Calculated properties

## ordered MoS₀.₇₅Se₁.₂₅ [Pm, #6], +1% uniaxial strain along [100], other dimensions held
PBE+D3(BJ) results
computed band gap: 0.73 eV

## ScCu₃Se₃ [R-3, #148], +3% biaxial strain in the (0001) plane
PBE0 results
computed band gap: 2.54 eV

## ordered Ba₀.₅Sr₀.₅TiO₃ [Amm2, #38]
PBE results
computed band gap: 1.77 eV
lab value: Ba0.5Sr0.5TiO3 (alloy, Pm-3m): optical gap = 3.05 eV (film, spin-coated at 5500 rpm on Si(100), annealed 850 C, reflectance Tauc plot)

## NiMn [P4/mmm, #123], -1.5% uniaxial strain along [001]
PBEsol results
computed band gap: 0.00 eV
lab value: unstrained NiMn (L1_0, P4/mmm): band gap = 0 eV (a metal, no gap)

## CdSnO₃ [C2/m, #12], -1.2% uniaxial strain along [010]
r2SCAN results
computed band gap: 1.26 eV
lab value: unstrained CdSnO3 (Pnma): band gap = 3.0 eV (powder)

## Pd3In4 [I4/mmm], on the lattice of Ag3In4
LDA results
computed band gap: 0.00 eV

## Rb₂Pt₃S₄ [Fmmm, #69]
HSE06 results
computed band gap: 2.44 eV

## Ni₃Au₃Sn₂ [R3m, #160], at 20 GPa
LDA results
computed band gap: 0.00 eV